First-principles data

PdPt3Zn4 [P4/mmm, #123]
functional: PET-OMAD-S (machine-learned potential)
volume: 13.9 Å³/atom

B5N3PAs [Imm2, #44], +3% biaxial strain in the (100) plane
functional: PET-OMAD-S (machine-learned potential)
volume: 8.6 Å³/atom

Ti4NiCu3 [P4mm, #99]
functional: DFT-HSE06
volume: 14.0 Å³/atom

germanium disulphide [P4_12_12, #92]
functional: r2SCAN+rVV10
volume: 23.1 Å³/atom
measured: GeS2 (I-42d): volume 22.88 Å³/atom (diffraction)

B8 magnesium monoxide
functional: PET-OMAD-S (machine-learned potential)
volume: 9.6 Å³/atom
measured: MgO (Fm-3m): volume 9.34 Å³/atom (diffraction)

FrInTe2 [P6_3/mmc, #194]
functional: rVV10
volume: 39.8 Å³/atom

YHfB4 [P6/mmm, #191], 2 + 2 superlattice
functional: DFT-PBEsol
volume: 10.7 Å³/atom

Ti2AgPdGa2 [P-6m2, #187], at 12 GPa
functional: DFT-HSE06
volume: 14.6 Å³/atom

EuGe2-type barium silicide, +2.4% uniaxial strain along [0001]
functional: DFT-HSE06
volume: 25.8 Å³/atom
measured: unstrained BaSi2 (P-3m1): volume 25.20 Å³/atom (diffraction)

MgCuAl [Imma, #74], at 20 GPa
functional: r2SCAN+D3(BJ)-ATM
volume: 13.2 Å³/atom

MgCdSn2P2As2 [P1, #1], +3% uniaxial strain along [100]
functional: PET-OMat-S (machine-learned potential)
volume: 27.7 Å³/atom

Hf4C [Pm-3m]
functional: DFT-HSE06
volume: 19.1 Å³/atom

Li2AgBiBr6 [R3, #146], +3% biaxial strain in the (0001) plane
functional: DFT-PBEsol
volume: 27.3 Å³/atom

ZrPtGeSi [Pmn2_1, #31]
functional: DFT-PBEsol
volume: 16.6 Å³/atom

Mg2ZrIn [P4/mmm, #123]
functional: r2SCAN+SOC
volume: 21.4 Å³/atom

NiPtCu8 [P2/m]
functional: DFT-PBEsol
volume: 11.7 Å³/atom